First-principles data

WMo3Se2Te6 [Imm2] / PBE0 / calculated E_g^dir 1.696 eV
Al3AsP2 [No. 156] / PBEsol0 / calculated E_g^dir 3.932 eV
MgAg2SiO4 [No. 82] / HSE06@PBE / calculated E_g^dir 2.682 eV
KSbS2 [C2/c], +2.25% shear strain between [001] and [010] / PBEsol / calculated E_g^dir 1.472 eV [experiment: unstrained KSbS2 (C2/c): band gap = 1.67 eV (polycrystal, 300 K, database entry flagged as not calculated)]
cuprite Cu2O, uniaxial [111] strain of -1.5% / LDA (VWN) / calculated E_g^dir 0.577 eV [experiment: unstrained Cu2O (Pn-3m): band gap = 2.1 eV (298 K)]
cubic CsSnBr3 [No. 221], uniaxial [110] strain of -1% / PBE+D3(BJ) / calculated E_g^dir 0.439 eV
W2MoO9 [Cmmm], +1.5% uniaxial strain along [010] / HSE06@PBE / calculated E_g^dir 2.518 eV
In4GaAlN6 [No. 8] / optB88-vdW / calculated E_g^dir 0.645 eV
LiLaTi2O6 [No. 121], 6 GPa / PBEsol0 / calculated E_g^dir 4.392 eV
BaZrO2Cl2 [P4mm] / GLLB-SC / calculated E_g^dir 4.487 eV
Hf3Si3N8 [No. 5] / HSE06@PBE / calculated E_g^dir 3.029 eV
GeBi2SeTe3 [No. 44] / HSEsol (remark: doubtful: the gap is so narrow that the bands may be crossed or inverted) / calculated E_g^dir 0.188 eV
NaHSO4 [No. 14], +3.6% shear, axes [100] and [010] / HSE06@PBE / calculated E_g^dir 7.796 eV
Pb2STe [Pmm2], +3% biaxial strain in the (100) plane, other dimensions held / r2SCAN / calculated E_g^dir 1.034 eV
PCl3 [R-3], at 1 GPa / GW (G0W0 from PBE) / calculated E_g^dir 6.253 eV
HfTi3O8 [No. 6], biaxially strained by +2% in the (001) plane / GFN1-xTB (tight binding) (remark: doubtful: it relaxed to a cell whose proportions differ from the given one's by over 8%) / calculated E_g^dir 1.978 eV
tetragonal BaTiO3 [No. 99], biaxially strained by +1.5% in the (100) plane / HSEsol / calculated E_g^dir 3.655 eV [experiment: unstrained BaTiO3 (tetragonal, P4mm): smallest direct gap = 3.13 eV (single crystal, 298 K, from k^2 extrapolation, optical absorption edge)]
CuAu-ordered GaAlN2 [No. 115] / PBE0@PBE / calculated E_g^dir 4.596 eV
alpha-SnS [Pnma], -0.5% uniaxial strain along [001] / revPBE / calculated E_g^dir 0.908 eV [experiment: unstrained SnS (orthorhombic, Pnma): smallest direct gap = 1.3 eV]
Ga4TeSe2S [P3m1] / GW (G0W0 from PBE) / calculated E_g^dir 1.389 eV
Ca2PbZrO6 [No. 225] / PBE / calculated E_g^dir 3.010 eV
Lu2Ge2O5 [P-3m1] / vdW-DF-cx / calculated E_g^dir 0.860 eV
CdV2O6 [No. 225], 20 GPa / LDA (remark: doubtful: the gap is so narrow that the bands may be crossed or inverted) / calculated E_g^dir 0.032 eV
YSc6InN8 [No. 65], biaxially strained by +4.5% in the (001) plane, cell otherwise fixed / vdW-DF-cx / calculated E_g^dir 0.368 eV
HfGe2Si3N8 [No. 8], uniaxial [001] strain of +1.6% / PBEsol / calculated E_g^dir 1.446 eV
Ruddlesden-Popper Sr2HfO4 [I4/mmm] / HSE06@PBE / calculated E_g^dir 5.546 eV
Cs2GeCl3I3 [No. 160] / PBEsol0 / calculated E_g^dir 1.774 eV
Sn4S7Se [No. 160] / HSEsol / calculated E_g^dir 1.687 eV
WMoS2Se2 [No. 156], uniaxial [11-20] strain of -1% / LDA / calculated E_g^dir 1.487 eV [experiment: WMoS2Se2 (alloy, P63/mmc): optical gap = 1.74 eV (nanostructure, UV-Vis absorbance)]
Cs2Ge2Cl3Br3 [No. 115] / HSE06@PBE / calculated E_g^dir 1.627 eV
K2NbBiO6 [No. 146] / PBE / calculated E_g^dir 1.423 eV
InNbO4 [Cmmm] / HSE06 / calculated E_g^dir 3.537 eV